DFT results

orthorhombic Cu3Ba2O5 (space group Cmmm) by GGA-PBEsol => density of states within about 0.2 eV of the Fermi level 0.331 states/eV per atom, shear modulus (Hill average) 47.04 GPa, Young's modulus (Hill average) 122.7 GPa, Poisson's ratio (Hill average) 0.305, longitudinal speed of sound in a polycrystal 5.198 km/s, transverse speed of sound in a polycrystal 2.756 km/s
monoclinic SnHgAg2S3Se (space group Cm), uniaxially strained by +1% along [010] by PBE0-1/3 => computed band gap 1.99 eV
SnAs3 (space group Pmm2) by GGA-PBEsol => volume 22.1 Å³/atom
rhombohedral YFrSe2 (space group R-3m) by r2SCAN+D3(BJ)-ATM => computed band gap 2.20 eV
tetragonal K2Mg2SbBi (space group P4mm) by HSE06 => computed smallest direct gap 1.442 eV
orthorhombic Zn2SnMg2Te5 (space group Imm2) by GGA-PBEsol => electron effective mass 0.61 m_e
tetragonal NiIrSrP2 (space group I-4m2) by HSE06 => computed band gap 0.00 eV
hexagonal TaLuN2 (space group P63/mmc) by MACE-MPA-0 (machine-learned potential) => bulk modulus 320 GPa
cubic GaZnCoPt (space group F-43m) by r²SCAN (remark: not the ground state) => volume 13.4 Å³/atom
tetragonal Zn4PdPt2 (space group I4/mmm) by WC+SOC => density of states within about 0.2 eV of the Fermi level 0.277 states/eV per atom
tetragonal Au2Ta (space group I4/mmm), keeping the HfAu2 lattice by optB88-vdW => computed band gap 0.00 eV
orthorhombic Cu2GeSTe2 (space group Imm2), uniaxially strained by -1.5% along [001] by r²SCAN => density of states within about 0.2 eV of the Fermi level 0.256 states/eV per atom, energy relative to the unstrained cell 0.624 meV/atom, uniaxial stress, positive in tension -0.542 GPa
ReO3-type HfCaF6 by GGA-PBEsol => formation energy -3.92 eV/atom
monoclinic Sc2Au2SeS3 (space group Cm) by HSE06 => computed smallest direct gap 2.280 eV
tetragonal Ir3Ge (space group I4/mcm) by HISS => computed band gap 0.00 eV
IrRh2Zn (space group Cmmm) by GGA-PBEsol => transverse speed of sound in a polycrystal 2.948 km/s, elastic Debye temperature 411.0 K
monoclinic Ag2B2TeS2Se (space group C2), ε_biax = +2.4% in the (001) plane by r²SCAN => static dielectric constant 11.5
monoclinic CdCu2GeSe3Te (space group Cm), uniaxially strained by -0.5% along [010] by GGA-PBEsol (remark: without LO-TO splitting) => highest zone-center phonon 252 cm-1
alpha′-InAg3 (space group Pm-3m) by r²SCAN => lattice constant a 4.188 Å, density 9.908 g/cm³, mean distance to the nearest neighbour 2.962 Å, shortest distance from Ag to its first shell of neighbours 2.962 Å, longest distance from Ag to its first shell of neighbours 2.962 Å [experiment: a = 4.144 Å (diffraction)]
CoMo3 (space group Immm), -0.5% uniaxial strain along [001] by GGA-PBEsol => volume 14.2 Å³/atom
monoclinic BiSbSTeSe (space group Cm) by SevenNet-0+D3(BJ) (machine-learned potential) => volume 28.4 Å³/atom
hexagonal SnAgNi2 (space group P63/mmc) by LDA => volume 14.4 Å³/atom
cubic NbAlO4 (space group F-43m), at 8 GPa by rMGGAC => computed band gap 5.93 eV
tetragonal Au2CaO4 (space group I41/a) by r²SCAN => lowest optical phonon at the zone centre (negative if imaginary) 106.8 cm⁻¹, mean lattice thermal conductivity at 300 K 11.62 W/(m K), lattice thermal conductivity across the c axis at 300 K 11.13 W/(m K), lattice thermal conductivity along the c axis at 300 K 12.62 W/(m K), mean lattice thermal conductivity at 300 K with a single isotope of each element 11.66 W/(m K)
Al4AsBi3 (space group Pmm2), on the lattice of Al4AsSb3 by r²SCAN => computed band gap 0.50 eV
rhombohedral ZnNiIrBa (space group R3m) by r2SCAN+rVV10 => formation energy -0.20 eV/atom
rhombohedral Lu2C3N6 (space group R32) by r²SCAN => volume 15.2 Å³/atom [experiment: volume 15.16 Å³/atom (293 K, diffraction)]
TaMo5 (space group C2/m) by SOGGA11 => computed band gap 0.00 eV
trigonal ZnPbSSe (space group P3m1) by GGA-PBEsol => hole mass (harmonic mean over directions) 0.799 m_e, shear modulus (Hill average) 22.55 GPa, Young's modulus (Hill average) 59.31 GPa, elastic constant C11 89.20 GPa, elastic constant C12 34.11 GPa
tetragonal Pd4Te (space group P-421c) by r²SCAN => formation energy -0.20 eV/atom
monoclinic InScS3 (space group P21/m), uniaxially strained by +0.75% along [010] by DD-RSH-CAM => computed smallest direct gap 3.445 eV
monoclinic AlGaB2P4 (space group Pm), ε_biax = -0.8% in the (100) plane by GGA-PBEsol => volume 15.5 Å³/atom